With DFT (PBEsol), we obtain for B2 CdAu a volume of 18.3 Å³/atom. In the lab, it shows a volume of 18.30 Å³/atom (diffraction).
Calculations on orthorhombic ZrW2N3 in Immm with PET-OMat-S (machine-learned potential) yield a volume of 10.9 Å³/atom.
With DFT (PBEsol), we obtain for cubic SrNbO3 a volume of 12.9 Å³/atom. In experiments on SrNbO3 (Pnma), the volume is 13.07 Å³/atom (diffraction).
Calculations on monoclinic Al2PAs in Cm (uniaxial strain ∥ [100]: +0.5%) with DFT (PBEsol) yield a volume of 21.7 Å³/atom.
With DFT (PBE), we obtain for Pd3CoSe2Te2 in P3m1 (-1.2% biaxial strain in the (0001) plane) a volume of 19.2 Å³/atom.
Calculations on monoclinic MgTiO3 (magnesium titanate) in C2/m (+4.5% (001) biaxial strain) with DFT (r2SCAN) yield a volume of 11.0 Å³/atom. Experiment gives unstrained MgTiO3 (R-3) a volume of 10.25 Å³/atom (diffraction).
With PBE+D3(BJ), we obtain for rhombohedral YAgSeTe in R3m a volume of 25.5 Å³/atom.
Calculations on hexagonal ZrRuSi in P-62m with MACE-MPA-0 (machine-learned potential) yield a volume of 16.2 Å³/atom. In the lab, it shows a volume of 15.78 Å³/atom (diffraction).
Calculations on trigonal Mo4SeS in P-3m1 with optB88-vdW yield a volume of 16.9 Å³/atom.
With DFT (PBE), we obtain for cubic ZrPtSi in F-43m (-1% (001) biaxial strain) a volume of 19.0 Å³/atom. Experiment gives unstrained ZrPtSi (Pnma) a volume of 16.17 Å³/atom (295 K, diffraction).
Calculations on cubic Ge3N4 (germanium nitride) in I-43d with PET-OMat-S+D3(BJ) (machine-learned potential) yield a volume of 11.4 Å³/atom.
Calculations on rhombohedral In2SeS in R3m with PET-OMAD-S+D3(BJ) (machine-learned potential) yield a volume of 25.8 Å³/atom.
With PET-OMat-S (machine-learned potential), we obtain for orthorhombic La2S3 (lanthanum sulfide) in Pnma (+1% (001) biaxial strain) a volume of 25.4 Å³/atom. Measurements on unstrained La2S3 (Pnma) find a volume of 25.78 Å³/atom (diffraction).
Calculations on TiNbO4 in P-4m2 (at 3 GPa) with DFT (PBEsol) yield a volume of 9.9 Å³/atom.
Calculations on monoclinic Cd2Hg2S2TeSe in Pm (uniaxial strain ∥ [001]: +0.8%) with MACE-MPA-0+D3(BJ) (machine-learned potential) yield a volume of 28.9 Å³/atom.
With DFT (PBE), we obtain for rhombohedral NbSi6C7 in R3m (-1% (0001) biaxial strain) a volume of 10.9 Å³/atom.